Simulation summary

[LDA] rhombohedral graphite (carbon) (R3̄m), 4 GPa: volume = 7.8 Å³/atom; vs measured: C (R-3m) at ambient pressure: volume 8.74 Å³/atom (diffraction)
[SevenNet-l3i5 (machine-learned potential)] UPO (P4/nmm): volume = 14.3 Å³/atom
[r2SCAN] D019 Fe₃Ge (P6₃/mmc), uniaxially strained by +2.4% along [0001]: volume = 12.4 Å³/atom; vs measured: unstrained Fe3Ge (P63/mmc): volume 12.21 Å³/atom (diffraction)
[HSE06] Na₂InBiI₆ (R3): volume = 42.7 Å³/atom
[PBEsol] Mg₆Te₅Se (C2/m), uniaxially strained by -3.6% along [010]: volume = 24.3 Å³/atom
[HSE06] Sc₂VAsO₈ (I4̄), uniaxially strained by -1% along [001]: volume = 10.3 Å³/atom
[PBEsol] RuCo₂PtRh₂Al₆ (Pmm2): volume = 12.7 Å³/atom
[r2SCAN] Zr₂Rh₄FeNi (Cmmm): volume = 14.9 Å³/atom
[PBEsol] W₃Pb (Pm3̄n), (111) in-plane biaxial strain of +1%: volume = 17.2 Å³/atom
[rVV10] TiRh₂Al (Fm3̄m): volume = 14.5 Å³/atom
[SCAN+rVV10] Hg₂MgSSe₂ (P3̄m1): volume = 21.6 Å³/atom
[r2SCAN] Tl₂SeCl₄Br₂ (I4/mmm), (001) in-plane biaxial strain of +1.5%: volume = 28.9 Å³/atom
[r2SCAN] Li₅RuO₄ (C2/m): volume = 10.0 Å³/atom
[LDA] ordered GaTe₀.₅S₀.₅ (P3̄m1), P3̄m1 ordered phase, 0% dissimilar pairs: volume = 24.6 Å³/atom
[PBEsol] CsAg₂Br₃ (Cmcm): volume = 33.0 Å³/atom
[rVV10] C8H22N2O20 (P-1), at 3 GPa: volume = 7.7 Å³/atom; vs measured: C8H22N2O20 (P-1) at ambient pressure: volume 8.80 Å³/atom (100 K, diffraction)
[r2SCAN] TiPd3 (Pmmn), +1.5% biaxial strain in the (001) plane: volume = 15.1 Å³/atom; vs measured: unstrained TiPd3 (Pm-3m): volume 13.94 Å³/atom (diffraction)
[PBEsol] Sn₄N (Cmce): volume = 22.0 Å³/atom
[r2SCAN+SOC] YZr₃N₄ (P6₃/mmc): volume = 12.6 Å³/atom
[HSE06] W₂Mn₄GeSi (P4/mmm): volume = 12.1 Å³/atom
[PET-MAD-S 1.6+D3(BJ) (machine-learned potential)] WSSe (Pm), uniaxially strained by +2.25% along [001]: volume = 19.8 Å³/atom
[r2SCAN] ordered Sr₀.₇₅Ca₀.₂₅S (P4/mmm): volume = 26.6 Å³/atom
[MACE-MPA-0 (machine-learned potential)] Ta₂TiWCo₈ (P4̄m2), 6 GPa: volume = 12.2 Å³/atom
[SevenNet-0 (machine-learned potential)] ZrSiSe4 (I41/amd): volume = 25.7 Å³/atom